tetragonal intermetallic TiZnAl<sub>2</sub> (space group #139) was studied in GGA-PBEsol, where its bulk modulus B equals 109 GPa.

Within HSE, chalcopyrite CuAlTe<sub>2</sub> (-1.6% (001) biaxial strain) is found to have a wavenumber of the lowest-lying optical phonon at the Brillouin zone centre (negative if imaginary) of 57.99 cm-1.

LuSc2Sn3O6 (space group C2/m) was studied in HSE, where its density of states within about 0.4 eV of the Fermi energy equals 0.106 states/eV per atom, its frequency of the highest optical mode at Γ in the computed cell equals 590.5 cm-1 and its mixing energy relative to ScSnO<sub>2</sub> and LuSnO<sub>2</sub> in the R-3m structure equals 3.705 meV atom⁻¹.

cubic ZnO<sub>2</sub> (+0.5% (110) biaxial strain) was studied in DD-r2SCANH (remark: doubtful: the k-points may have missed a band edge, or a crossing of bands), where its calculated band-gap energy equals 5.76 eV. Experimentally, ZnO2 (Pa-3) has a band gap of 4.6 eV (nanostructure, optical absorption).